Computed values

Task: estimate the r²SCAN+D4 result for N3S4Cl (P21/m).
Answer: lattice energy 118.0 kJ mol⁻¹

Task: estimate the r²SCAN result for AgNaS (P4222).
Answer: volumetric mass density 3.86 g/cm³, ΔE vs. competing phases 11 meV/atom and atomisation energy per atom 3.04 eV/atom

Q: What does r²SCAN+D4 give for AsCl3O2 (Cc)?
A: The lattice energy is 74.5 kJ mol⁻¹.

Task: estimate the r²SCAN+U result for FeKO6Si2 (P1).
Answer: volume 15.4 Å³/atom

Task: estimate the PBE result for N4OTi4 (I4/m) (without spin polarization).
Answer: enthalpy of formation -1.82 eV/atom

Q: What does r²SCAN give for AgF6Li2Tl (R-3)?
A: The net magnetization is 0.00 μB/atom.

Task: estimate the r²SCAN result for BiNSr3 (Pm-3m).
Answer: volumetric mass density 5.66 g/cm³, ΔE vs. competing phases -173 meV/atom and atomisation energy per atom 3.56 eV/atom

Q: What does r²SCAN give for CuLuTe2 (P2/m)?
A: The theoretical band-gap energy is 0.50 eV.

Q: What does r²SCAN+U+rVV10 give for Cl6K2LiMo (R3)?
A: The volume is 24.9 Å³/atom.

Task: estimate the r²SCAN result for H4MnTi (P4/mmm).
Answer: volume 6.9 Å³/atom

Task: estimate the r²SCAN+U result for Co2AsO6 (Pnn2).
Answer: maximum local magnetic moment 0.83 Bohr magnetons, net magnetization 0.14 T and E(lowest non-FM order) − E(FM) 0.9 meV per magnetic atom

Q: What does r²SCAN+U+rVV10 give for Ba2O4V (I4/mmm)?
A: The theoretical band-gap energy is 1.12 eV.

Task: estimate the r²SCAN result for MgAu2O4 (I41/amd).
Answer: volumetric mass density 7.91 g/cm³, ΔE vs. competing phases 69 meV/atom and atomisation energy per atom 3.75 eV/atom

Q: What does r²SCAN give for Au3Bi2CsRb2 (R-3m) (temperature: 300, doping: 20)?
A: The n-type Fermi surface complexity factor N_v*K* at 10²⁰ cm⁻³ and 300 K is 1.7, the ratio of the maximum n-type power factor along the best axis to the worst-axis power factor at the same carrier concentration and 300 K is 3.1, the complexity factor N_v*K* at a hole doping level of 10²⁰ cm⁻³ and T = 300 K is 5.6 and the ratio of the maximum p-type power factor along the best axis to the worst-axis power factor at the same carrier concentration and 300 K is 1.4.

Task: estimate the PBEsol result for Cs2F4V (I4/mmm).
Answer: theoretical band-gap energy 1.36 eV

Q: What does r²SCAN give for Ga5NiSc (P4/mmm)?
A: The theoretical band-gap energy is 0.00 eV.

Task: estimate the linear response in PBEsol result for C15 CaNi2.
Answer: electron-phonon mass enhancement parameter λ 0.20

Q: What does r²SCAN+rVV10 give for Cl3N3S3 (P21/m)?
A: The enthalpy of formation is 0.19 eV/atom.

Q: What does PBE give for ordered CuTe0.5S1.5 (Cc)?
A: The net magnetization is 0.00 μB/atom.

Task: estimate the a test of r²SCAN+U+rVV10's magnetic order (no splitting calculated) result for Cl3CoTl (P63/mmc).
Answer: HSE06 mean altermagnetic band splitting 0.000 eV

Q: What does r²SCAN give for F3MnTl (Pm-3m)?
A: The net magnetization is 0.00 μB/atom.

Task: estimate the r²SCAN result for chalcopyrite CuGaTe2 (I-42d).
Answer: rigidity modulus 28 GPa and Young's modulus 72 GPa
Experiment gives CuGaTe2 (I-42d) a Young's modulus of 60.4 GPa (chalcopyrite, ultrasound).

Task: estimate the a test of r²SCAN's magnetic order (no splitting calculated) result for CuS4V2 (I41/amd).
Answer: HSE06 mean altermagnetic band splitting 0.000 eV

Task: estimate the a test of r²SCAN+U+rVV10's magnetic order (no splitting calculated) result for CoCrI4 (Pc).
Answer: HSE06 mean altermagnetic band splitting 0.000 eV

Q: What does r²SCAN give for CoNi5 (C2/m)?
A: The maximum local magnetic moment is 2.00 Bohr magnetons, the net magnetization is 1.01 T, the absolute spin polarisation at the Fermi level is 67 % and the E(lowest non-FM order) − E(FM) is 69 meV per magnetic atom.

Task: estimate the r²SCAN+U+rVV10 result for Br6TiV (C2) (remark: the magnetic order is undecided).
Answer: maximum local magnetic moment 1.86 Bohr magnetons, net magnetization 0.16 T and E(lowest non-FM order) − E(FM) 0.0 meV per magnetic atom

Q: What does PBE give for Ce2Pt8Zn9 (R-3m)?
A: The enthalpy of formation is -0.56 eV/atom.

Q: What does PBE give for galena (PbS) (Fm-3m)?
A: The volume is 27.1 Å³/atom.
Experimentally, it has a volume of 26.06 Å³/atom (250 K, diffraction).

Q: What does r²SCAN give for AgBSe2 (I-42d)?
A: The enthalpy of formation is -0.13 eV/atom.

Task: estimate the G0W0 from r²SCAN result for O5Sr3Ti (P4/mmm) (start: r²SCAN).
Answer: minimum direct G0W0 band gap (r2SCAN starting point) 4.37 eV and difference between the direct and fundamental band gaps (G0W0 from r2SCAN) 0.09 eV

Task: estimate the r²SCAN+rVV10 result for As2V (Immm).
Answer: volume 16.1 Å³/atom

Task: estimate the r²SCAN+rVV10 result for BeCrF4Hg (P42/mmc).
Answer: volumetric mass density 4.39 g/cm³, ΔE vs. competing phases 128 meV/atom and atomisation energy per atom 4.28 eV/atom